Simulation summary

Q: What does PBEsol+SOC give for RhKS₂ (P3̄m1)?
A: The computed bandgap energy is 0.98 eV.

Q: What does HISS give for YTeF (Pnma) (on the lattice of YSeF)?
A: The computed bandgap energy is 2.21 eV.

Q: What does GGA-PBEsol give for LiCaIrH6 (F-43m)?
A: The computed bandgap energy is 3.32 eV.

Q: What does HSEsol give for PdPtTa₂ (Cmmm) (+1% (001) biaxial strain)?
A: The computed bandgap energy is 0.00 eV.

Q: What does revPBE0 give for MgO (Cmc2₁)?
A: The computed bandgap energy is 5.97 eV.
As measured, MgO (rock-salt, Fm-3m) has a band gap of 7.8 eV (approximate).

Task: estimate the PBEsol+D3 result for Cd₃BeSe₂Te₂ (Pmm2) (in the unit cell of BeMg₃Se₂Te₂).
Answer: computed bandgap energy 0.74 eV

Task: estimate the M06-SX result for ordered InSe₀.₂₅S₀.₇₅ (Cm).
Answer: computed bandgap energy 1.66 eV

Task: estimate the HSE06+D3(BJ) result for CuSbS₄ (C2/c).
Answer: computed bandgap energy 1.50 eV

Q: What does HSE give for Mn₂Mg₂SiGe (Imma) (remark: not the ground state)?
A: The computed bandgap energy is 0.00 eV.

Q: What does AM05 give for RhSrCl₆ (R3̄m)?
A: The computed bandgap energy is 0.00 eV.

Q: What does r2SCAN+SOC give for Mo₅Ti₃ (C2)?
A: The computed bandgap energy is 0.00 eV.

Task: estimate the r2SCANh result for CaLi₄As₂ (R3̄m).
Answer: computed bandgap energy 1.80 eV

Q: What does evGW0@r2SCAN give for orthorhombic-II HfO₂?
A: The computed bandgap energy is 4.98 eV.
As measured, HfO2 (amorphous) has a band gap of 5.7 eV (electron energy loss spectroscopy).

Q: What does HSE give for Hg₄MgSe₂Te₃ (I4̄m2)?
A: The computed bandgap energy is 0.39 eV.

Task: estimate the HSE result for ordered Sn₀.₁₂₅Si₀.₈₇₅ (Pmm2) (in the unit cell of GeSi₇).
Answer: computed bandgap energy 0.73 eV

Q: What does HSE give for In₂O₃ (P6₃/mmc)?
A: The computed bandgap energy is 2.19 eV.
Measurements on In2O3 (Ia-3) find a band gap of 2.61 eV (indirect).

Task: estimate the GGA-PBEsol result for Zn₂HgCd₃Te₆ (Cm) (biaxially strained by +3% in the (100) plane, cell otherwise fixed).
Answer: computed bandgap energy 0.28 eV

Q: What does rVV10 give for WS₃ (P4/ncc)?
A: The computed bandgap energy is 0.79 eV.

Task: estimate the LAK result for AlCuRu₂ (Pmmm) (in the unit cell of Pt₂CuAl).
Answer: computed bandgap energy 0.00 eV

Task: estimate the DFT-LDA result for AgCs₃Te (P6₃/m).
Answer: computed bandgap energy 0.00 eV

Q: What does GGA-PBEsol give for In₃Pd₂Ni (P3̄m1) (in the unit cell of Pd₂PtIn₃)?
A: The computed bandgap energy is 0.00 eV.

Q: What does HSE give for In₅N₂As₂Sb (R3m)?
A: The computed bandgap energy is 0.00 eV.

Task: estimate the HSE result for Zr2NbIr (Ama2) (on the lattice of Ta2NbIr).
Answer: computed bandgap energy 0.00 eV

Q: What does HSE give for ordered In₀.₇₅Ga₀.₂₅P (P4̄3m)?
A: The computed bandgap energy is 1.58 eV.
In the lab, In0.75Ga0.25P (P63mc) shows a band gap of 1.6 eV (nanostructure, 10 K, photoluminescence assigned to band-to-band emission).

Task: estimate the HSE result for BaSrMg4Ag6 (P6/mmm) (+4.5% biaxial strain in the (10-10) plane).
Answer: computed bandgap energy 0.00 eV

Q: What does r2SCAN+rVV10 give for Mg₃GeS₄ (I4̄2m) (in the unit cell of Mg₃GeSe₄)?
A: The computed bandgap energy is 1.88 eV.

Q: What does HSE give for TaGa₂AsO₈ (Cmmm) (biaxially strained by -3.6% in the (010) plane, cell otherwise fixed)?
A: The computed bandgap energy is 3.58 eV.

Task: estimate the SCAN0 result for PbZrO₄ (I4̄m2) (in the unit cell of ZrSnO₄).
Answer: computed bandgap energy 4.14 eV

Q: What does HISS+SOC give for AuBa₂P (Fm3̄m) (+0.75% (111) biaxial strain)?
A: The computed bandgap energy is 1.09 eV.

Task: estimate the GGA-PBEsol result for Ba2SnS4 (P21/m).
Answer: computed bandgap energy 1.98 eV

Q: What does HSE give for TiAsTe (C2/m)?
A: The computed bandgap energy is 0.00 eV.

Q: What does GGA-PBEsol give for AlGa₂InSb₄ (I4̄) ([110] axis strained uniaxially by +1%)?
A: The computed bandgap energy is 0.20 eV.